{"formula": "AgCuHgGeS4", "sg": "I-4", "xc": "r²SCAN", "volume [Å³/atom]": 21.4}
{"formula": "α-aluminium oxide", "sg": "R-3c", "xc": "HSE", "volume [Å³/atom]": 8.5, "experiment": "volume = 8.49 Å³/atom (diffraction)"}
{"formula": "Ir2AuBe3", "sg": "P4/mmm", "xc": "r²SCAN", "volume [Å³/atom]": 11.5}
{"formula": "Hg2Tl7", "sg": "C2/m", "xc": "r2SCAN+rVV10", "volume [Å³/atom]": 28.4}
{"formula": "Sc2BeSi3", "sg": "Fmmm", "xc": "r²SCAN", "volume [Å³/atom]": 15.7}
{"formula": "Bi4MgO9", "sg": "P2/c", "xc": "r²SCAN", "volume [Å³/atom]": 14.2}
{"formula": "Sr3MoO6", "sg": "R-3", "xc": "HSE", "volume [Å³/atom]": 15.8}
{"formula": "Ga2Si2O7", "sg": "P-1", "xc": "HSE", "volume [Å³/atom]": 11.1}
{"formula": "In6Se7", "sg": "P21/m", "xc": "GGA-PBEsol", "volume [Å³/atom]": 25.3, "experiment": "In6Se7 (P21): volume = 25.55 Å³/atom (diffraction)"}
{"formula": "Au3V2O8", "sg": "P-1", "xc": "r2SCAN+U", "volume [Å³/atom]": 14.1}
{"formula": "AgCdInSe3", "sg": "I-42d", "xc": "r2SCAN+rVV10", "volume [Å³/atom]": 27.9}
{"formula": "ZnMnSi2O6", "sg": "C2/c", "xc": "r²SCAN", "volume [Å³/atom]": 11.5}
{"formula": "K3TbCl6", "sg": "P2_1/c", "xc": "r²SCAN", "volume [Å³/atom]": 31.1}
{"formula": "ordered ReSe0.5S1.5", "sg": "P-1", "xc": "r2SCAN+rVV10", "volume [Å³/atom]": 19.1}
{"formula": "LaMn2Si2", "sg": "I4/mmm", "xc": "r²SCAN", "volume [Å³/atom]": 18.5, "experiment": "volume = 17.96 Å³/atom (diffraction)"}
{"formula": "InCrF6", "sg": "R-3", "xc": "r2SCAN+U", "volume [Å³/atom]": 13.1}
{"formula": "KPt2Se3", "sg": "R-3m", "xc": "r²SCAN", "volume [Å³/atom]": 25.8}
{"formula": "layered perovskite Ca3Ti2O7", "xc": "r2SCANh", "volume [Å³/atom]": 11.8}
{"formula": "TiSnO4", "sg": "Cmmm", "xc": "r2SCAN+U", "volume [Å³/atom]": 11.3}
{"formula": "La4P3S", "sg": "Cmmm", "xc": "r2SCAN+rVV10", "volume [Å³/atom]": 27.0}
{"formula": "Cd3BeTe4", "sg": "I-42m", "xc": "HSEsol", "volume [Å³/atom]": 30.4}
{"formula": "LaPt5", "sg": "P6/mmm", "xc": "r²SCAN", "volume [Å³/atom]": 18.8, "experiment": "volume = 18.42 Å³/atom (diffraction)"}
{"formula": "Sn5SbTe4", "sg": "R-3m", "xc": "r2SCAN+rVV10", "volume [Å³/atom]": 30.8}
{"formula": "GaMoO4", "sg": "I4_1md", "xc": "r2SCAN+U", "volume [Å³/atom]": 10.6}